Simulation summary

Task: estimate the EAM (force field) result for Pd1 Pt1 Ta8 [P$\bar{1}$, No. 2].
Answer: cell volume per atom 17.8 Å³ per atom

Q: What does DFT (PBEsol) give for ScTiSi [P4/nmm]?
A: The cell volume per atom is 17.6 Å³ per atom.

Q: What does MACE-MPA-0 (machine-learned potential) give for Ba1 O4 Ru1 [I4$_1$/a, No. 88] (remark: not the ground state)?
A: The cell volume per atom is 17.6 Å³ per atom.

Task: estimate the r2SCAN+rVV10 result for Cl2 Ge2 O2 Zn1 [P$\bar{1}$, No. 2].
Answer: cell volume per atom 17.3 Å³ per atom

Task: estimate the r2SCAN meta-GGA result for AgCuAl [P21/m].
Answer: cell volume per atom 14.5 Å³ per atom

Task: estimate the DFT (PBEsol) result for Ir1 Ti4 Zr1 [C2/m, No. 12].
Answer: cell volume per atom 16.7 Å³ per atom

Task: estimate the DFT (PBEsol) result for C3 Mn1 Sc3 [Cmcm, No. 63].
Answer: cell volume per atom 12.7 Å³ per atom

Measurements on F1 Pr1 S1 (P4/nmm) find a volume of 18.06 Å³/atom (diffraction).
Q: What does PET-OMat-S+D3(BJ) (machine-learned potential) give for F1 Pr1 S1 [P4/nmm, No. 129]?
A: The cell volume per atom is 18.1 Å³ per atom.

In experiments on Al1 F5 Tl2 (Cmcm), the volume is 19.32 Å³/atom (diffraction).
Q: What does vdW-DF3-opt1 give for Al1 F5 Tl2 [I4mm, No. 107]?
A: The cell volume per atom is 18.6 Å³ per atom.

Task: estimate the r2SCAN meta-GGA result for CrNi5 [P4/mmm].
Answer: cell volume per atom 10.6 Å³ per atom

Q: What does r2SCAN meta-GGA give for Cd3S2Te [P3m1]?
A: The cell volume per atom is 28.4 Å³ per atom.

Task: estimate the DFT (PBEsol) result for Cu1 Ni1 Ru2 [P4/mmm, No. 123].
Answer: cell volume per atom 12.2 Å³ per atom

Task: estimate the SevenNet-l3i5 (machine-learned potential) result for Ga1 Ge1 La1 Zn2 [Imm2, No. 44].
Answer: cell volume per atom 20.0 Å³ per atom

Task: estimate the SevenNet-0 (machine-learned potential) result for Co1 Fe2 In2 Ir1 Ti2 [P$\bar{4}$m2, No. 115].
Answer: cell volume per atom 14.7 Å³ per atom

Q: What does DFT (PBEsol) give for Mg5 Sn2 [Ibam, No. 72]?
A: The cell volume per atom is 23.0 Å³ per atom.

Q: What does mBEEF give for Ca3InO [Pm-3m]?
A: The cell volume per atom is 23.8 Å³ per atom.